tetragonal Ga2Se2Te in I4_1md, platinum replacing gallium (PtGa), 1 in 16 by DFT-HSE06 → calculated largest spacing between adjacent energy levels near the Fermi level 1.125 eV, calculated energy gap between occupied and unoccupied states 1.125 eV, total magnetic moment per cell 1 Bohr magnetons, max. atomic spin moment ms 0.336 Bohr magnetons
trigonal Hf2ZrS4Se2 in P3m1, tellurium replacing selenium (TeSe) (next to 3 Hf), 1 in 8 by evGW@r2SCAN → calculated largest spacing between adjacent energy levels near the Fermi level 1.154 eV, calculated energy gap between occupied and unoccupied states 1.154 eV
cubic In2Ge2O7, phosphorus replacing indium (PIn), 1 in 8 by DD-r2SCANH → calculated largest spacing between adjacent energy levels near the Fermi level 3.367 eV, calculated energy gap between occupied and unoccupied states 3.367 eV; vs lab value: undoped In2Ge2O7 (C2/m): band gap = 4.43 eV
trigonal TiSi3C4 in P3m1 by DFT-HSE06 → calculated largest spacing between adjacent energy levels near the Fermi level 1.552 eV, calculated energy gap between occupied and unoccupied states 1.552 eV
orthorhombic MoBr3 in Pmmn, neutral molybdenum-site vacancy (VMo), 32-atom cell by r2SCAN+rVV10 → calculated largest spacing between adjacent energy levels near the Fermi level 0.752 eV, calculated energy gap between occupied and unoccupied states 0.093 eV
triclinic CdSb6S8I4 in P-1, neutral cadmium-on-iodine antisite (CdI) (3-fold site), 38-atom cell by DFT (LDA) → calculated largest spacing between adjacent energy levels near the Fermi level 0.747 eV, calculated energy gap between occupied and unoccupied states 0.000 eV
orthorhombic Cu3AsS4 in Pmn2_1, bromine replacing sulfur (BrS) (site 2 of 3), 1 in 16 by DFT-r2SCAN → calculated largest spacing between adjacent energy levels near the Fermi level 1.147 eV, calculated energy gap between occupied and unoccupied states 0.000 eV; vs lab value: undoped Cu3AsS4 (Pmn21): band gap = 1.24 eV
orthorhombic In3GaAl3P7 in Imm2, neutral lithium interstitial defect (Li_i), 28-atom cell by DFT-r2SCAN → calculated largest spacing between adjacent energy levels near the Fermi level 1.753 eV, calculated energy gap between occupied and unoccupied states 0.000 eV
Cd3Zn2S3Te2 in Cm, Hg substituting for Cd (site 3 of 3), 1 in 9 by DFT-HSE06 → calculated largest spacing between adjacent energy levels near the Fermi level 0.650 eV, calculated energy gap between occupied and unoccupied states 0.650 eV
orthorhombic ordered Cd0.5Zn0.5S in Pmm2, neutral oxygen interstitial defect (O_i), 24-atom cell by mBJ → calculated largest spacing between adjacent energy levels near the Fermi level 2.715 eV, calculated energy gap between occupied and unoccupied states 2.715 eV
monoclinic ordered PbZr0.75Ti0.25O3 in Cm, sulfur replacing oxygen (SO) (site 2 of 7), 4.17% S by GW (G₀W₀@r2SCAN) → calculated largest spacing between adjacent energy levels near the Fermi level 3.004 eV, calculated energy gap between occupied and unoccupied states 3.004 eV
ScTaO4 in P2/m, neutral Ta vacancy, 24-atom cell by optB88-vdW (remark: doubtful: the cell, or its vacuum, may be too small for this result) → calculated largest spacing between adjacent energy levels near the Fermi level 2.872 eV, calculated energy gap between occupied and unoccupied states 0.707 eV